Simulation summary

PBE predicts that tetragonal ZrHfBa₂O₆ (P4/mmm, tetragonal) has a shear modulus (Hill average) of 97.27 GPa, a Young's modulus (Hill average) of 241.1 GPa, an elastic constant C11 of 280.5 GPa, an elastic constant C12 of 101.5 GPa, an elastic constant C13 of 80.62 GPa and an elastic constant C33 of 301.6 GPa.
r2SCAN gives ScGaAlInO6 (R3) a shear modulus (Hill average) of 96.79 GPa, a Young's modulus (Hill average) of 251.4 GPa, an elastic constant C11 of 367.6 GPa, an elastic constant C12 of 168.4 GPa, an elastic constant C13 of 127.1 GPa and an elastic constant C33 of 309.4 GPa.
PET-MAD-S 1.6 (machine-learned potential) gives orthorhombic PdPtGe₂ (Pmn2₁, orthorhombic) a shear modulus (Hill average) of 53.68 GPa and a Young's modulus (Hill average) of 141.6 GPa.
PET-OMat-S (machine-learned potential) gives tetragonal TlCsClI (P4mm, tetragonal) a shear modulus (Hill average) of 3.75 GPa, a Young's modulus (Hill average) of 9.95 GPa, an elastic constant C11 of 18.69 GPa, an elastic constant C12 of 11.05 GPa, an elastic constant C13 of 3.61 GPa and an elastic constant C33 of 14.82 GPa.
PET-OMAD-S (machine-learned potential) gives rock-salt SrSe a shear modulus (Hill average) of 26.68 GPa, a Young's modulus (Hill average) of 65.63 GPa, an elastic constant C11 of 98.93 GPa, an elastic constant C12 of 11.25 GPa, an elastic constant C44 of 18.91 GPa and a Poisson's ratio (Hill average) of 0.230.
PET-OMat-S (machine-learned potential) predicts that orthorhombic Mo₂WNb (Cmmm, orthorhombic) has a shear modulus (Hill average) of 97.13 GPa, a Young's modulus (Hill average) of 256.9 GPa, a Poisson's ratio (Hill average) of 0.323, a longitudinal speed of sound in a polycrystal of 5.599 km/s, a transverse speed of sound in a polycrystal of 2.866 km/s and an elastic Debye temperature of 375.8 K.
PBE gives rhombohedral AlInO₃ (R32, rhombohedral) a shear modulus (Hill average) of 83.65 GPa, a Young's modulus (Hill average) of 218.3 GPa, an elastic constant C11 of 330.0 GPa, an elastic constant C12 of 157.5 GPa, an elastic constant C13 of 108.2 GPa and an elastic constant C33 of 283.3 GPa.
PBEsol predicts that Cd5HgS5Se (P31m) has a shear modulus (Hill average) of 16.66 GPa, a Young's modulus (Hill average) of 45.69 GPa, an elastic constant C11 of 82.89 GPa and an elastic constant C12 of 50.86 GPa.
r²SCAN+rVV10 gives SnPb3Te4 (Pm-3m) a shear modulus (Hill average) of 28.11 GPa, a Young's modulus (Hill average) of 69.88 GPa, a highest zone-centre vibration of the computed cell of 82.16 cm⁻¹, a Poisson's ratio (Hill average) of 0.243, a longitudinal speed of sound in a polycrystal of 3.274 km/s and a transverse speed of sound in a polycrystal of 1.908 km/s.
Experiment gives Al2O3 (R-3c) a shear modulus of 162 GPa (corundum), a Young's modulus of 400 GPa (corundum, ceramic, sintered), a C11 of 496.8 GPa (single crystal, 300 K), a C12 of 163.6 GPa (sapphire, single crystal, 298 K, resonance), a C13 of 110.9 GPa (α) and a C33 of 490.2 GPa (corundum, single crystal, 298 K). r²SCAN+rVV10 predicts that corundum (Al₂O₃) has a shear modulus (Hill average) of 166.9 GPa, a Young's modulus (Hill average) of 412.3 GPa, an elastic constant C11 of 504.6 GPa, an elastic constant C12 of 164.9 GPa, an elastic constant C13 of 122.6 GPa and an elastic constant C33 of 507.7 GPa.
PET-OMat-S (machine-learned potential) predicts that VNbC2 (P-6m2) has a shear modulus (Hill average) of 119.2 GPa, a Young's modulus (Hill average) of 314.8 GPa, an elastic constant C11 of 469.0 GPa, an elastic constant C12 of 197.0 GPa, an elastic constant C13 of 156.5 GPa and an elastic constant C33 of 690.8 GPa.
SevenNet-0 (machine-learned potential) gives monoclinic FeTeO₄F (C2/c, monoclinic) (remark: not the ground state) a shear modulus (Hill average) of 25.51 GPa, a Young's modulus (Hill average) of 64.24 GPa, a Poisson's ratio (Hill average) of 0.259, a longitudinal speed of sound in a polycrystal of 4.296 km/s, a transverse speed of sound in a polycrystal of 2.450 km/s and an elastic Debye temperature of 329.6 K.
PBE predicts that orthorhombic ZnMg₄O₅ (Immm, orthorhombic) has a shear modulus (Hill average) of 104.1 GPa, a Young's modulus (Hill average) of 255.2 GPa, a Poisson's ratio (Hill average) of 0.225, a longitudinal speed of sound in a polycrystal of 8.411 km/s and a transverse speed of sound in a polycrystal of 5.009 km/s.
SevenNet-0 (machine-learned potential) predicts that monoclinic ZnCoMn₂F₈ (P2/m, monoclinic) has a shear modulus (Hill average) of 27.03 GPa, a Young's modulus (Hill average) of 73.48 GPa, a highest zone-centre vibration of the computed cell of 455.8 cm⁻¹, an energy of mixing from Co3ZnF8 and Mn3ZnF8 in the P2/m structure of -4.028 meV/atom, a Poisson's ratio (Hill average) of 0.359 and a longitudinal speed of sound in a polycrystal of 5.475 km/s.
PET-MAD-S 1.6 (machine-learned potential) predicts that Ta2C (P-31m) has a shear modulus (Hill average) of 139.1 GPa, a Young's modulus (Hill average) of 354.5 GPa, an elastic constant C11 of 422.6 GPa, an elastic constant C12 of 176.9 GPa, an elastic constant C13 of 183.0 GPa and an elastic constant C33 of 428.4 GPa.
Stillinger-Weber (force field) gives trigonal HgCdSeTe (P3m1, trigonal) a shear modulus (Hill average) of 19.51 GPa, a Young's modulus (Hill average) of 51.37 GPa, an elastic constant C11 of 74.46 GPa, an elastic constant C12 of 35.40 GPa, an elastic constant C13 of 30.78 GPa and an elastic constant C33 of 77.21 GPa.
PET-MAD-S 1.6 (machine-learned potential) predicts that orthorhombic Y₄Mg₂GeSb₃ (Amm2, orthorhombic) has a shear modulus (Hill average) of 36.53 GPa, a Young's modulus (Hill average) of 89.29 GPa, a highest zone-centre vibration of the computed cell of 216.9 cm⁻¹ and an energy of mixing from MgY2Ge2 and MgY2Sb2 in the P4/mbm structure of 18.16 meV/atom.
PET-OMAD-S (machine-learned potential) predicts that ZrPtGe2 (Pmn21) has a shear modulus (Hill average) of 19.94 GPa, a Young's modulus (Hill average) of 56.72 GPa, a Poisson's ratio (Hill average) of 0.423, a longitudinal speed of sound in a polycrystal of 3.794 km/s, a transverse speed of sound in a polycrystal of 1.389 km/s and an elastic Debye temperature of 181.4 K.
MACE-MPA-0 (machine-learned potential) predicts that rhombohedral Ge₄Te₃Se (R3m, rhombohedral) has a shear modulus (Hill average) of 14.71 GPa, a Young's modulus (Hill average) of 38.05 GPa, an elastic constant C11 of 70.35 GPa, an elastic constant C12 of 20.71 GPa, an elastic constant C13 of 22.39 GPa and an elastic constant C33 of 29.72 GPa.
AM05 predicts that cubic Si₃Ge₅ (P4̄3m, cubic) has a shear modulus (Hill average) of 54.57 GPa, a Young's modulus (Hill average) of 132.2 GPa, an energy of mixing from Si and Ge in the Fd-3m structure of 22.48 meV/atom, a Poisson's ratio (Hill average) of 0.212, a Vickers hardness (empirical estimate) of 8.239 GPa and a longitudinal speed of sound in a polycrystal of 5.933 km/s.
MACE-MPA-0 (machine-learned potential) predicts that Ga3PAsSb (P3m1) has a shear modulus (Hill average) of 30.26 GPa, a Young's modulus (Hill average) of 77.49 GPa, an elastic constant C11 of 102.6 GPa, an elastic constant C12 of 38.19 GPa, an elastic constant C13 of 32.27 GPa and an elastic constant C33 of 119.1 GPa.
MACE-MPA-0 (machine-learned potential) gives cubic Cd₄TeSe₃ (P4̄3m, cubic) a shear modulus (Hill average) of 13.22 GPa, a Young's modulus (Hill average) of 35.51 GPa, an energy of mixing from CdTe and CdSe in the F-43m structure of 14.61 meV/atom, a Poisson's ratio (Hill average) of 0.343, a longitudinal speed of sound in a polycrystal of 3.225 km/s and a transverse speed of sound in a polycrystal of 1.577 km/s.
SevenNet-0 (machine-learned potential) gives trigonal Sn₂Si₃GeC₄ (P3m1, trigonal) a shear modulus (Hill average) of 30.53 GPa, a Young's modulus (Hill average) of 83.32 GPa, an elastic constant C11 of 204.3 GPa, an elastic constant C12 of 80.07 GPa, an elastic constant C13 of 57.36 GPa and an elastic constant C33 of 144.3 GPa.
PBE predicts that trigonal ZnHgSe₂ (P3m1, trigonal) (remark: doubtful) has a shear modulus (Hill average) of 17.36 GPa, a Young's modulus (Hill average) of 46.48 GPa, an elastic constant C11 of 68.06 GPa, an elastic constant C12 of 38.20 GPa, an elastic constant C13 of 32.09 GPa and an elastic constant C33 of 93.87 GPa.